Crystal	Symmetry	Functional	Remark	Highest phonon wavenumber at q = 0 (without LO–TO splitting) [cm^-1]	lab value
chalcopyrite ZnGeP2	I-42d	r2SCAN+D3(BJ)	without LO-TO splitting	402	highest zone-centre phonon = 399 cm⁻¹ (optical phonon spectroscopy)